Relaxed structures from a DFT study of interstitial As in HfSiO4 (I41/amd)

They can include metastable forms and reference structures, such as a clean host or a free molecule. Learned potentials proposed many of the starting structures, and made any amorphous part.

A periodic cell (AsHf16O64Si16, charge -3), relaxed in r2SCAN with forces of up to 0.24 eV/Å left:
97
Lattice="6.5812 -6.5812 5.9708 6.5812 6.5812 5.9708 -6.5812 -6.5812 5.9708" pbc="T T T"
As 1.331 0.258 1.277
O -1.209 -1.633 2.626
O 1.184 -2.102 2.693
Si 0 -1.744 3.717
Hf 3.301 1.664 3.719
O 3.237 -2.786 4.069
O 3.179 -0.396 4.148
O 0.071 -0.489 4.759
O -0.08 -2.904 4.866
Si 3.263 -1.638 5.201
Hf 0.088 -4.971 5.282
O 4.473 -4.541 5.347
O -4.357 -4.563 5.463
O -2.036 -4.989 5.627
O 4.509 1.6 5.64
O 2.211 -5.023 5.681
O 2.087 1.626 5.679
O 2.076 -1.712 6.315
O 4.5 -1.619 6.258
Si -3.294 -5.002 6.73
Si 3.638 -5.032 6.716
Hf -0.004 -1.671 6.701
Hf 6.582 -1.667 6.697
Si 3.305 1.604 6.736
Hf 6.513 4.789 6.676
O 5.345 -5.672 7.041
O 0.032 -3.746 7.145
O 6.617 0.378 7.143
O 6.537 2.757 7.099
O 0.047 -6.176 7.177
O 6.592 -3.615 7.188
O 3.136 -6.192 7.842
O 3.442 -3.771 7.786
O -3.312 -3.729 7.806
O 3.315 0.372 7.792
O 3.311 2.832 7.797
O -2.688 -6.065 7.913
Hf -3.379 -8.173 8.182
Hf 3.276 -8.219 8.207
Si 0.017 -4.946 8.24
Si 6.496 -4.932 8.205
Hf 3.298 -1.702 8.198
Si 6.591 1.587 8.228
O -1.231 -8.28 8.622
O 1.207 -8.27 8.626
O -1.221 -1.682 8.581
O 1.21 -1.691 8.641
O 5.361 -1.605 8.624
O 7.801 -1.632 8.671
O 1.238 -4.918 9.31
O 5.381 1.608 9.291
O 7.798 1.611 9.316
O 5.374 -4.933 9.417
O -1.143 -4.834 9.373
O 7.73 -4.644 9.446
Si -0.016 -8.259 9.692
Hf 3.304 -4.968 9.688
Si -0.035 -1.664 9.69
Si 6.562 -1.637 9.719
Hf 3.312 1.657 9.729
Hf 9.886 1.693 9.687
O 3.394 -9.385 10.041
O 3.372 -2.895 10.046
O 3.274 -7.005 10.145
O 9.888 -2.857 10.115
O 9.904 -0.431 10.121
O 3.213 -0.468 10.158
O -0.007 -7.017 10.745
O 0.024 -9.446 10.783
O -0.059 -2.887 10.762
O 6.474 -2.812 10.838
O -0.122 -0.458 10.759
O 6.575 -0.423 10.802
Si 3.297 -8.243 11.188
Hf 0.012 -4.961 11.191
Hf 6.606 -4.924 11.179
Si 3.269 -1.737 11.177
Si 9.831 -1.647 11.189
Hf -0.031 -11.533 11.255
O 4.512 -4.964 11.641
O 2.079 -4.949 11.612
O 2.056 -2.065 12.177
O 8.603 -1.677 12.247
O 2.077 -8.243 12.263
O 4.505 -8.236 12.27
O 11.022 -1.693 12.288
O 4.462 -1.633 12.277
Si 3.292 -4.952 12.699
Hf 6.536 -1.665 12.708
O 6.623 -6.202 13.069
O 6.604 -3.749 13.099
O 3.253 -6.193 13.744
O 3.326 -3.748 13.782
Hf 3.276 -8.246 14.182
Si 6.61 -4.989 14.16
O 5.364 -5.021 15.167
O 7.82 -4.999 15.227

A periodic cell (AsHf16O64Si16, charge -1), relaxed in r2SCAN with forces of up to 0.26 eV/Å left:
97
Lattice="6.5812 -6.5812 5.9708 6.5812 6.5812 5.9708 -6.5812 -6.5812 5.9708" pbc="T T T"
O -1.185 -1.61 2.629
O 1.194 -2.105 2.721
Si 0.005 -1.713 3.737
Hf 3.312 1.682 3.758
O 3.223 -0.429 4.141
O 3.338 -2.862 4.161
O 0.083 -0.432 4.749
O -0.108 -2.865 4.879
Hf -0.034 -4.926 5.243
Si 3.283 -1.636 5.226
O -4.456 -4.492 5.422
O -2.103 -4.937 5.612
O 2.051 -4.918 5.642
O 4.474 -4.889 5.583
O 4.498 1.614 5.634
O 2.074 1.628 5.684
O 2.07 -1.668 6.306
O 4.503 -1.602 6.3
Si -3.365 -4.857 6.657
Si 3.29 -4.919 6.694
Hf -0.006 -1.637 6.71
Hf 6.584 -1.644 6.711
Si 3.298 1.633 6.733
Hf 6.594 4.857 6.701
O 6.227 -6.086 7.054
O 6.577 -3.687 7.122
O 6.602 0.411 7.135
O 6.495 2.808 7.09
O -0.001 -6.134 7.154
O -0.023 -3.705 7.153
As -4.887 -6.287 7.487
O 3.292 -6.137 7.771
O -3.279 -3.674 7.797
O 3.314 -3.707 7.77
O 3.304 0.424 7.815
O 3.307 2.868 7.788
O -2.861 -6.06 7.895
Hf -3.302 -8.301 8.227
Hf 3.315 -8.204 8.202
Si 0.004 -4.914 8.23
Hf 3.294 -1.641 8.215
Si 6.578 1.629 8.21
Si 6.667 -4.864 8.265
O -1.213 -8.241 8.618
O 1.227 -8.22 8.629
O 1.217 -1.669 8.62
O -1.214 -1.595 8.628
O 5.369 -1.602 8.617
O 7.796 -1.637 8.652
O 1.246 -4.917 9.28
O 5.395 -4.946 9.301
O 5.368 1.642 9.289
O 7.794 1.644 9.285
O -1.17 -4.868 9.352
O 7.737 -4.481 9.505
Si 0.001 -8.214 9.692
Hf 3.327 -4.928 9.682
Si 0.006 -1.632 9.701
Si 6.564 -1.617 9.719
Hf 9.861 1.646 9.701
Hf 3.284 1.693 9.7
O 3.409 -9.36 10.041
O 3.4 -2.865 10.043
O 3.289 -6.971 10.109
O 9.916 -2.842 10.127
O 9.867 -0.417 10.129
O 3.202 -0.432 10.173
O -0.047 -9.423 10.767
O 0.001 -6.997 10.766
O -0.057 -2.857 10.768
O 0.075 -0.425 10.79
O 6.58 -0.39 10.787
O 6.451 -2.775 10.857
Hf -0.014 -11.476 11.159
Si 3.303 -8.198 11.177
Hf 0.012 -4.934 11.192
Hf 6.584 -4.887 11.195
Si 3.273 -1.713 11.186
Si 9.87 -1.635 11.204
O 2.075 -4.94 11.61
O 4.501 -4.936 11.605
O 2.071 -8.218 12.243
O 2.075 -2.117 12.186
O 4.502 -8.182 12.276
O 11.085 -1.655 12.276
O 4.459 -1.604 12.299
O 8.642 -1.64 12.266
Si 3.291 -4.95 12.685
Hf 6.549 -1.621 12.695
O 6.565 -6.155 13.079
O 6.562 -3.711 13.106
O 3.269 -6.168 13.76
O 3.366 -3.77 13.804
Hf 3.287 -8.221 14.183
Si 6.569 -4.945 14.159
O 7.793 -4.949 15.209
O 5.372 -4.965 15.26

A periodic cell (AsHf16O64Si16, charge +1), relaxed in r2SCAN with forces of up to 0.24 eV/Å left:
97
Lattice="6.5812 -6.5812 5.9708 6.5812 6.5812 5.9708 -6.5812 -6.5812 5.9708" pbc="T T T"
O 1.177 -1.63 2.649
O -1.265 -1.699 2.673
Si -0.034 -1.657 3.736
Hf 3.335 1.627 3.769
O 3.249 -2.87 4.141
O 3.268 -0.444 4.166
O -0.027 -2.872 4.82
O -0.041 -0.436 4.809
Hf 0.01 -4.947 5.233
Si 3.236 -1.661 5.223
O -4.438 -5.513 5.641
O -2.048 -4.982 5.622
O 2.056 -4.937 5.636
O 4.467 -4.939 5.619
O 2.072 1.652 5.659
O 4.513 1.66 5.666
O 2.029 -1.679 6.307
O 4.416 -1.604 6.351
Si 3.266 -4.95 6.71
Hf -0.003 -1.656 6.727
Hf 6.421 -1.549 6.715
Si 3.287 1.655 6.729
Hf 6.562 4.929 6.727
Si -3.193 -4.958 6.785
O 0.019 -6.16 7.13
O 6.503 -6.151 7.123
O -0.014 -3.73 7.149
O 6.683 -3.707 7.135
O 6.563 0.446 7.139
O 6.593 2.873 7.136
O 3.276 -6.165 7.78
O 3.297 -3.734 7.786
O 3.289 0.413 7.79
O 3.285 2.844 7.845
O -3.224 -6.173 7.861
O -3.039 -3.78 7.976
Hf -3.324 -8.229 8.205
Hf 3.247 -8.223 8.19
Si 0.018 -4.953 8.223
Si 6.602 -4.959 8.217
Hf 3.258 -1.687 8.207
Si 6.591 1.666 8.21
O -1.258 -8.161 8.554
O -1.219 -1.652 8.638
O 1.207 -1.659 8.636
O 5.362 -1.667 8.61
O 7.798 -1.659 8.592
O 1.18 -8.271 8.707
O -1.16 -4.986 9.344
O 7.824 -4.97 9.281
O 1.25 -4.94 9.283
O 5.376 -4.896 9.274
O 5.37 1.639 9.278
O 7.796 1.647 9.29
Hf 3.353 1.488 9.644
Si -0.118 -8.201 9.704
Hf 3.305 -4.92 9.691
Si -0.009 -1.681 9.709
Si 6.592 -1.662 9.69
Hf 9.85 1.653 9.685
O 3.347 -0.514 10.049
O 3.37 -6.992 10.058
O 3.267 -2.896 10.115
O 9.857 -0.431 10.138
O 3.234 -9.46 10.241
O 9.836 -2.853 10.164
O -0.424 -9.365 10.779
O -0.051 -6.984 10.79
O -0.001 -2.886 10.787
O 6.589 -2.871 10.775
O -0.06 -0.478 10.788
O 6.584 -0.439 10.764
Hf -0.114 -11.601 11.114
Si 3.366 -8.094 11.199
Hf 0.02 -4.93 11.197
Hf 6.591 -4.942 11.192
Si 3.275 -1.68 11.191
Si 9.844 -1.639 11.23
O 2.087 -4.971 11.61
O 4.517 -4.959 11.612
As 1.887 -10.143 11.745
O 2.03 -8.059 12.189
O 4.495 -8.192 12.322
O 2.056 -1.666 12.265
O 4.492 -1.66 12.252
O 11.062 -1.657 12.3
O 8.631 -1.637 12.315
Si 3.3 -4.953 12.693
Hf 6.544 -1.65 12.685
O 6.605 -6.165 13.094
O 6.574 -3.722 13.104
O 3.285 -6.17 13.78
O 3.291 -3.731 13.765
Si 6.593 -4.948 14.164
Hf 3.314 -8.233 14.268
O 5.355 -4.986 15.229
O 7.801 -4.958 15.263

A periodic cell (AsHf16O64Si16, charge +3), relaxed in r2SCAN with forces of up to 0.14 eV/Å left:
97
Lattice="6.5812 -6.5812 5.9708 6.5812 6.5812 5.9708 -6.5812 -6.5812 5.9708" pbc="T T T"
O -1.202 -1.653 2.603
O 1.232 -1.609 2.588
Si 0.014 -1.664 3.673
Hf 3.367 1.63 3.739
O 3.317 -2.861 4.121
O 3.318 -0.428 4.102
O 0.033 -2.883 4.759
O -0.047 -0.487 4.793
Hf 0.059 -4.917 5.237
Si 3.317 -1.636 5.179
O -4.409 -4.972 5.466
O -2.002 -4.986 5.604
O 4.588 -4.962 5.578
O 2.068 1.677 5.615
O 4.509 1.657 5.61
O 2.155 -4.837 5.712
O 2.081 -1.634 6.258
O 4.516 -1.573 6.28
Si -3.237 -4.953 6.656
Si 3.431 -4.94 6.722
Hf -0.03 -1.677 6.657
Hf 6.607 -1.552 6.659
Si 3.281 1.704 6.671
Hf 6.6 4.924 6.668
O 6.548 -6.122 6.989
O 0 -3.722 7.103
O 6.567 0.445 7.117
O 6.607 2.864 7.127
O 0.062 -6.147 7.168
O 6.239 -3.527 7.604
O -3.273 -6.185 7.735
As 7.517 -4.864 7.733
O 3.288 0.478 7.746
O 3.272 -6.134 7.813
O -3.144 -3.742 7.77
O 3.682 -3.654 7.809
O 3.337 2.88 7.771
Hf 3.161 -1.48 8.092
Hf -3.272 -8.253 8.18
Hf 3.328 -8.254 8.175
Si 0.022 -4.911 8.208
Si 6.615 1.658 8.212
O -1.184 -8.267 8.648
O 1.235 -8.293 8.645
O 1.226 -1.75 8.59
O -1.204 -1.663 8.58
O 5.3 -1.613 8.642
O 7.801 -1.502 8.569
Si 5.138 -3.407 8.916
O -1.176 -4.963 9.298
O 1.241 -4.849 9.283
O 5.405 1.587 9.283
O 7.822 1.621 9.309
O 7.791 -5.134 9.415
O 5.185 -4.972 9.387
Si 0.027 -8.284 9.737
Si -0.003 -1.714 9.655
Si 6.651 -1.514 9.668
Hf 3.348 1.632 9.661
Hf 9.885 1.642 9.709
Hf 3.181 -5.171 9.841
O 3.631 -2.933 10.037
O 3.277 -0.492 10.042
O 3.355 -9.506 10.082
O 3.241 -7.128 10.129
O 9.843 -2.862 10.082
O 9.876 -0.426 10.126
O 6.327 -3.012 10.262
O 0.04 -0.476 10.687
O 0.059 -7.025 10.77
O -0.026 -2.89 10.768
O 0.014 -9.483 10.857
O 6.644 -0.478 10.861
Hf 0.018 -11.625 10.95
Hf 6.549 -5.057 11.149
Si 3.388 -1.683 11.149
Si 3.293 -8.349 11.201
Hf -0.015 -4.924 11.198
Si 9.865 -1.654 11.182
O 2.056 -4.979 11.645
O 4.481 -5.043 11.666
O 2.126 -1.759 12.168
O 11.092 -1.646 12.249
O 2.073 -8.352 12.274
O 4.506 -8.256 12.261
O 4.578 -1.651 12.255
O 8.633 -1.704 12.251
Si 3.279 -4.973 12.736
Hf 6.607 -1.593 12.805
O 6.569 -3.714 12.948
O 6.616 -6.185 13.046
O 3.267 -6.187 13.797
O 3.286 -3.738 13.778
Si 6.597 -4.917 14.053
Hf 3.33 -8.241 14.18
O 7.811 -4.914 15.137
O 5.392 -4.935 15.16

A periodic cell (AsHf16O64Si16, charge +5), relaxed in r2SCAN with forces of up to 0.23 eV/Å left:
97
Lattice="6.5812 -6.5812 5.9708 6.5812 6.5812 5.9708 -6.5812 -6.5812 5.9708" pbc="T T T"
O -1.215 -1.721 2.613
O 1.218 -1.574 2.562
Si 0.014 -1.672 3.668
Hf 3.454 1.639 3.739
O 3.304 -2.862 4.095
O 3.335 -0.426 4.115
O 0.029 -2.886 4.758
O -0.011 -0.465 4.767
Hf 0.042 -4.912 5.246
Si 3.331 -1.646 5.17
O -2.29 -4.975 5.531
O 4.511 -4.916 5.544
O 2.096 1.681 5.544
O 4.555 1.666 5.607
O 2.095 -4.821 5.727
O 2.093 -1.66 6.253
O 4.533 -1.604 6.272
Hf 6.644 -1.531 6.629
Si 3.3 1.702 6.62
Si 3.378 -4.922 6.72
Hf -0.022 -1.674 6.656
Hf 6.6 4.837 6.655
Si -3.254 -4.937 6.803
O 6.267 -6.192 7.003
O 0.016 -6.131 7.135
O -0.058 -3.727 7.085
O 6.589 0.441 7.101
O 6.647 2.84 7.113
O 6.319 -3.543 7.588
O 3.289 0.476 7.698
O 3.33 2.865 7.742
O -3.183 -6.187 7.804
O 3.288 -6.133 7.797
As 7.143 -5.037 7.803
O 3.716 -3.664 7.82
O -3.15 -3.728 7.856
Hf 3.162 -1.488 8.062
Hf -3.258 -8.257 8.183
Hf 3.322 -8.255 8.15
Si 0.05 -4.91 8.193
Si 6.636 1.641 8.2
O -1.176 -8.278 8.637
O 1.242 -8.275 8.627
O 1.241 -1.768 8.582
O -1.182 -1.624 8.58
O 5.332 -1.63 8.624
O 7.824 -1.48 8.556
Si 5.139 -3.355 8.969
O 1.295 -4.856 9.235
O 7.91 -5.11 9.265
O -1.117 -4.959 9.312
O 5.312 -4.969 9.324
O 5.411 1.589 9.264
O 7.812 1.616 9.319
Hf 3.399 1.633 9.542
Si 0.037 -8.287 9.721
Si 0.019 -1.697 9.656
Si 6.688 -1.497 9.662
Hf 9.85 1.652 9.661
Hf 3.223 -5.202 9.801
O 3.696 -2.93 10.033
O 3.248 -0.466 10.032
O 3.251 -9.563 10.1
O 3.292 -7.155 10.102
O 9.866 -2.845 10.088
O 9.887 -0.401 10.124
O 6.373 -3.006 10.259
O 0.069 -0.463 10.708
O 0.015 -9.489 10.841
O 0.085 -7.028 10.758
O -0.001 -2.89 10.757
O 6.627 -0.454 10.846
Hf -0.141 -11.612 10.929
Si 3.402 -1.661 11.143
Si 3.302 -8.372 11.191
Hf 6.594 -5.053 11.175
Hf 0.033 -4.933 11.177
Si 9.874 -1.637 11.176
O 2.106 -4.991 11.596
O 4.534 -5.04 11.63
O 4.522 -8.28 12.246
O 2.135 -1.732 12.16
O 8.638 -1.679 12.242
O 11.099 -1.656 12.246
O 4.59 -1.644 12.245
O 1.669 -11.432 12.337
O 2.093 -8.341 12.272
Si 3.32 -4.968 12.699
Hf 6.61 -1.59 12.796
O 6.639 -3.724 12.965
O 6.694 -6.175 13.053
O 3.29 -3.736 13.745
O 3.287 -6.172 13.773
Si 6.658 -4.919 14.078
Hf 3.349 -8.214 14.19
O 5.396 -4.936 15.126
O 7.83 -4.929 15.247

A periodic cell (AsHf16O64Si16, charge -2, atomic moments summing to 0.8 μB), relaxed in r2SCAN with forces of up to 0.19 eV/Å left:
97
Lattice="6.5812 -6.5812 5.9708 6.5812 6.5812 5.9708 -6.5812 -6.5812 5.9708" pbc="T T T"
O -1.077 -2.285 2.524
O 1.255 -1.636 2.649
Si -0.006 -1.593 3.731
Hf 3.295 1.626 3.715
O 3.33 -2.867 4.128
O 3.307 -0.44 4.163
O -0.005 -2.834 4.834
O 0.361 -0.485 4.985
Hf 0.011 -4.899 5.19
Si 3.316 -1.671 5.228
O 2.074 -4.831 5.549
O -2.031 -4.941 5.619
O -4.416 -4.829 5.551
O 4.533 1.628 5.638
O 2.106 1.662 5.63
O 4.501 -5.036 5.678
O 4.541 -1.666 6.298
O 2.149 -1.754 6.356
Si 3.222 -4.968 6.698
Si -3.258 -4.933 6.687
Hf 6.589 -1.693 6.725
Hf 0.041 -1.637 6.694
Si 3.312 1.615 6.709
Hf 6.608 4.9 6.713
O 7.016 -6.088 6.926
O 6.719 2.778 7.018
O -0.003 -6.149 7.117
O 6.574 -3.752 7.091
O 0.007 -3.724 7.118
O 6.604 0.381 7.128
O 2.806 -6.164 7.688
O -3.268 -6.165 7.752
O 3.333 -3.769 7.799
O -3.243 -3.734 7.784
O 3.303 0.388 7.773
O 3.277 2.818 7.788
Hf -3.297 -8.232 8.193
Hf 3.255 -8.248 8.177
Si 6.607 -4.997 8.181
Si -0.001 -4.936 8.196
Hf 3.314 -1.69 8.214
Si 6.61 1.635 8.168
O 1.167 -8.307 8.575
O -1.235 -8.216 8.621
O -1.222 -1.666 8.595
O 1.228 -1.667 8.62
O 7.812 -1.678 8.636
O 5.383 -1.636 8.642
As 5.137 -6.604 8.878
O 5.388 1.616 9.245
O -1.225 -4.962 9.267
O 7.851 -4.961 9.276
O 1.178 -4.867 9.313
O 7.816 1.668 9.255
O 5.519 -4.373 9.406
Si -0.01 -8.241 9.691
Hf 3.269 -4.955 9.704
Si -0.008 -1.659 9.677
Si 6.604 -1.643 9.719
Hf 9.884 1.641 9.695
Hf 3.32 1.663 9.679
O 3.325 -9.42 10.085
O 3.286 -2.854 10.101
O 9.909 -2.874 10.095
O 3.293 -0.417 10.116
O 9.852 -0.441 10.102
O 2.833 -7.02 10.193
O -0.019 -0.432 10.723
O 0 -9.452 10.77
O -0.005 -7.027 10.77
O -0.027 -2.863 10.766
O 6.605 -0.393 10.762
O 6.696 -2.792 10.864
Hf 0.056 -11.537 11.199
Si 3.218 -8.221 11.185
Hf 0.032 -4.955 11.175
Hf 6.62 -4.908 11.192
Si 9.884 -1.661 11.177
Si 3.303 -1.647 11.179
O 4.531 -5.008 11.604
O 2.101 -4.907 11.603
O 4.494 -8.155 12.208
O 8.67 -1.709 12.25
O 4.525 -1.648 12.249
O 11.102 -1.631 12.246
O 2.068 -8.346 12.333
O 2.096 -1.693 12.258
Si 3.313 -4.952 12.677
Hf 6.599 -1.636 12.684
O 6.578 -6.162 13.143
O 6.562 -3.734 13.093
O 3.273 -6.165 13.76
O 3.339 -3.731 13.752
Hf 3.297 -8.243 14.156
Si 6.578 -4.935 14.188
O 7.811 -4.931 15.245
O 5.362 -4.928 15.265

A periodic cell (AsHf16O64Si16, atomic moments summing to 0.7 μB), relaxed in r2SCAN with forces of up to 0.22 eV/Å left:
97
Lattice="6.5812 -6.5812 5.9708 6.5812 6.5812 5.9708 -6.5812 -6.5812 5.9708" pbc="T T T"
O -1.24 -1.651 2.643
O 1.145 -2.023 2.672
Si -0.03 -1.714 3.734
Hf 3.361 1.687 3.743
O 3.306 -0.431 4.136
O 3.33 -2.872 4.174
O 0.036 -0.424 4.733
O -0.08 -2.864 4.875
Hf -0.013 -4.929 5.229
Si 3.29 -1.633 5.231
O -4.461 -4.628 5.468
O -2.072 -4.856 5.563
O 2.073 -4.924 5.627
O 4.514 -4.947 5.631
O 2.064 1.634 5.624
O 4.492 1.628 5.636
O 2.062 -1.638 6.295
O 4.504 -1.616 6.31
Si 3.29 -4.925 6.705
Si -3.274 -4.822 6.661
Hf -0.012 -1.642 6.72
Hf 6.579 -1.623 6.705
Si 3.268 1.64 6.712
Hf 6.536 4.817 6.726
O 0.019 -6.135 7.139
O 6.518 -3.692 7.087
O 6.597 0.41 7.129
O 6.501 2.801 7.088
O 6.47 -6.136 7.241
O -0.017 -3.704 7.151
As -4.601 -6.286 7.658
O -2.635 -6.066 7.794
O 3.285 -6.136 7.788
O -3.222 -3.656 7.805
O 3.279 -3.701 7.768
O 3.278 0.431 7.796
O 3.275 2.872 7.772
Hf -3.232 -8.333 8.247
Hf 3.284 -8.204 8.208
Si -0.005 -4.919 8.219
Hf 3.283 -1.636 8.21
Si 6.577 1.621 8.208
Si 6.468 -4.798 8.25
O -1.18 -8.274 8.61
O 1.231 -8.207 8.621
O -1.22 -1.587 8.645
O 1.21 -1.632 8.633
O 5.359 -1.631 8.622
O 7.788 -1.648 8.63
O 1.22 -4.928 9.286
O 5.279 -4.867 9.316
O 5.364 1.64 9.272
O 7.792 1.642 9.284
O -1.164 -4.844 9.362
O 7.676 -4.684 9.36
Si 0.019 -8.215 9.691
Hf 3.249 -4.922 9.706
Si 0 -1.611 9.721
Si 6.568 -1.63 9.708
Hf 9.858 1.635 9.71
Hf 3.289 1.692 9.679
O 3.342 -9.376 10.058
O 3.272 -6.971 10.122
O 3.314 -2.857 10.065
O 9.875 -2.851 10.129
O 9.858 -0.422 10.122
O 3.254 -0.412 10.159
O -0.014 -9.424 10.764
O -0.006 -6.998 10.767
O -0.045 -2.846 10.783
O 6.534 -2.822 10.815
O 0.042 -0.41 10.833
O 6.565 -0.409 10.783
Hf 0.006 -11.467 11.133
Si 3.293 -8.201 11.183
Hf -0.002 -4.933 11.19
Hf 6.556 -4.915 11.202
Si 3.276 -1.681 11.181
Si 9.855 -1.635 11.2
O 2.057 -4.919 11.619
O 4.489 -4.937 11.62
O 2.032 -1.884 12.205
O 2.067 -8.23 12.255
O 4.502 -8.185 12.272
O 4.48 -1.685 12.276
O 8.638 -1.632 12.269
O 11.075 -1.639 12.271
Si 3.277 -4.954 12.69
Hf 6.565 -1.632 12.682
O 6.558 -6.152 13.071
O 6.574 -3.717 13.09
O 3.263 -6.167 13.765
O 3.308 -3.769 13.799
Hf 3.287 -8.209 14.183
Si 6.563 -4.942 14.154
O 7.78 -4.949 15.218
O 5.361 -4.946 15.255

A periodic cell (AsHf16O64Si16, charge +2, atomic moments summing to 0.8 μB), relaxed in r2SCAN with forces of up to 0.22 eV/Å left:
97
Lattice="6.5812 -6.5812 5.9708 6.5812 6.5812 5.9708 -6.5812 -6.5812 5.9708" pbc="T T T"
O -1.259 -1.701 2.665
O 1.184 -1.631 2.656
Si -0.032 -1.653 3.737
Hf 3.311 1.607 3.777
O 3.266 -2.881 4.151
O 3.259 -0.448 4.191
O -0.028 -2.869 4.818
O -0.042 -0.435 4.815
Hf 0.033 -4.945 5.226
Si 3.235 -1.671 5.235
O -2.02 -4.998 5.615
O 2.058 -4.941 5.627
O 4.455 -4.931 5.619
O -4.386 -5.39 5.743
O 2.073 1.655 5.652
O 4.505 1.668 5.66
O 2.032 -1.688 6.318
O 4.428 -1.637 6.346
Si 3.253 -4.943 6.714
Hf -0.001 -1.654 6.725
Hf 6.408 -1.503 6.746
Si 3.284 1.657 6.731
Hf 6.571 4.917 6.731
Si -3.1 -5.114 6.798
O 0.004 -6.164 7.139
O 6.495 -6.152 7.114
O -0.003 -3.73 7.133
O 6.653 -3.71 7.121
O 6.547 0.469 7.139
O 6.6 2.88 7.132
O 3.274 -6.165 7.766
O -3.218 -3.806 7.8
O 3.284 -3.733 7.791
O 3.289 0.415 7.795
O -3.126 -6.247 7.909
O 3.279 2.844 7.854
Hf -3.313 -8.284 8.23
Hf 3.261 -8.212 8.162
Si 6.593 -4.96 8.216
Si 0.01 -4.944 8.217
Hf 3.249 -1.684 8.218
Si 6.587 1.683 8.213
O -1.244 -8.221 8.582
O -1.232 -1.677 8.635
O 1.201 -1.662 8.632
O 7.785 -1.654 8.577
O 5.351 -1.645 8.624
O 1.205 -8.231 8.693
O 7.824 -4.989 9.268
O -1.199 -4.915 9.309
O 1.233 -4.948 9.288
O 5.372 -4.893 9.273
O 7.795 1.65 9.286
O 5.369 1.659 9.279
Hf 3.361 1.504 9.642
Si -0.079 -8.177 9.695
Hf 3.301 -4.917 9.689
Si -0.014 -1.693 9.7
Si 6.591 -1.66 9.695
Hf 9.839 1.638 9.682
O 3.394 -6.991 10.032
O 3.264 -2.888 10.115
O 9.844 -2.868 10.104
O 3.313 -0.492 10.079
O 9.86 -0.442 10.124
O 3.198 -9.469 10.29
O -0.252 -9.365 10.803
O -0.093 -6.965 10.782
O 0.006 -2.881 10.792
O 6.594 -2.875 10.773
O -0.04 -0.482 10.78
O 6.594 -0.439 10.769
Hf -0.173 -11.66 11.13
Si 3.367 -8.064 11.194
Hf 0.009 -4.914 11.189
Hf 6.585 -4.943 11.2
Si 3.278 -1.682 11.2
Si 9.851 -1.667 11.199
O 2.081 -4.972 11.605
O 4.515 -4.964 11.613
As 1.793 -10.057 11.745
O 2.027 -7.973 12.174
O 4.49 -8.185 12.321
O 2.065 -1.655 12.282
O 4.501 -1.674 12.256
O 8.643 -1.664 12.29
O 11.07 -1.672 12.275
Si 3.295 -4.962 12.685
Hf 6.555 -1.657 12.685
O 6.617 -6.164 13.115
O 6.594 -3.725 13.117
O 3.284 -6.171 13.782
O 3.288 -3.75 13.768
Hf 3.305 -8.212 14.24
Si 6.606 -4.945 14.185
O 5.354 -4.985 15.241
O 7.798 -4.948 15.318

A periodic cell (AsHf16O64Si16, charge +4, atomic moments summing to 0.9 μB), relaxed in r2SCAN with forces of up to 0.18 eV/Å left:
97
Lattice="6.5812 -6.5812 5.9708 6.5812 6.5812 5.9708 -6.5812 -6.5812 5.9708" pbc="T T T"
O -1.2 -1.659 2.599
O 1.228 -1.608 2.584
Si 0.013 -1.666 3.673
Hf 3.392 1.632 3.765
O 3.32 -2.862 4.119
O 3.325 -0.428 4.103
O 0.029 -2.883 4.76
O -0.038 -0.481 4.79
Hf 0.062 -4.915 5.238
Si 3.324 -1.638 5.18
O -2.036 -4.978 5.601
O 4.586 -4.97 5.573
O -4.513 -4.918 5.599
O 2.073 1.672 5.613
O 4.518 1.659 5.618
O 2.153 -4.827 5.714
O 2.09 -1.641 6.263
O 4.525 -1.573 6.278
Hf 6.622 -1.531 6.641
Si -3.237 -4.957 6.664
Si 3.431 -4.939 6.719
Hf -0.025 -1.679 6.658
Si 3.285 1.7 6.676
Hf 6.605 4.874 6.663
O 6.546 -6.122 6.989
O -0.008 -3.722 7.097
O 6.566 0.448 7.114
O 6.612 2.854 7.125
O 0.058 -6.14 7.157
O 6.351 -3.563 7.589
O -3.335 -6.181 7.735
O 3.274 -6.127 7.814
As 7.47 -4.944 7.781
O -3.301 -3.756 7.783
O 3.741 -3.655 7.796
O 3.291 0.478 7.755
O 3.334 2.875 7.78
Hf 3.166 -1.484 8.093
Hf -3.273 -8.265 8.182
Hf 3.326 -8.252 8.17
Si 0.032 -4.908 8.202
Si 6.606 1.652 8.216
O -1.186 -8.256 8.64
O 1.236 -8.284 8.64
O -1.204 -1.669 8.581
O 1.229 -1.748 8.591
O 5.325 -1.651 8.617
O 7.81 -1.483 8.565
Si 5.165 -3.411 8.913
O -1.181 -4.951 9.278
O 1.248 -4.848 9.276
O 5.39 1.59 9.281
O 7.811 1.619 9.315
O 7.835 -5.138 9.415
O 5.218 -4.978 9.377
Si 0.025 -8.275 9.728
Si -0.002 -1.71 9.657
Si 6.666 -1.515 9.666
Hf 3.341 1.639 9.655
Hf 9.872 1.645 9.702
Hf 3.192 -5.172 9.833
O 3.642 -2.927 10.027
O 3.331 -9.516 10.093
O 3.267 -7.129 10.123
O 9.855 -2.858 10.084
O 3.272 -0.476 10.057
O 9.877 -0.42 10.125
O 6.351 -3.022 10.25
O 0.038 -0.474 10.697
O 0.006 -9.473 10.848
O 0.06 -7.014 10.761
O -0.025 -2.893 10.765
Hf -0.019 -11.612 10.923
O 6.63 -0.478 10.856
Si 3.389 -1.685 11.149
Si 3.296 -8.347 11.201
Hf 6.543 -5.057 11.171
Hf -0.005 -4.925 11.193
Si 9.87 -1.649 11.182
O 2.062 -4.981 11.634
O 4.485 -5.036 11.66
O 2.123 -1.77 12.164
O 8.636 -1.699 12.249
O 2.073 -8.321 12.266
O 4.504 -8.28 12.27
O 4.574 -1.648 12.26
O 11.097 -1.64 12.251
Si 3.279 -4.97 12.729
Hf 6.608 -1.587 12.802
O 6.578 -3.713 12.946
O 6.618 -6.183 13.047
O 3.269 -6.181 13.794
O 3.277 -3.739 13.775
Si 6.603 -4.914 14.051
Hf 3.326 -8.22 14.185
O 5.386 -4.927 15.145
O 7.81 -4.917 15.151
